Simulation summary

rev-vdW-DF2 predicts that monoclinic WGeSiO6 [P2, #3] has a shortest center-to-vertex distance in the Si coordination polyhedron of 1.594 Å and a first-shell Si bond distance (max.) of 1.679 Å. PBE gives monoclinic FeCoB2 [P2_1/m, #11] (+2% strain applied along the [100] axis) a first-shell B bond distance (max.) of 1.814 Å and a mean transverse normal strain of -0.653 %. vdW-DF-cx predicts that proustite Ag3AsS3 has a mean atomic volume of 20.4 Å3/atom. In experiments on it, the volume is 20.98 Å³/atom (diffraction). GFN1-xTB (tight binding) predicts that zinc blende GaP ((001) plane strained biaxially by +2.4%) has a minimum optical phonon frequency ω_min at the Γ point (imaginary modes negative) of 285.6 cm⁻¹.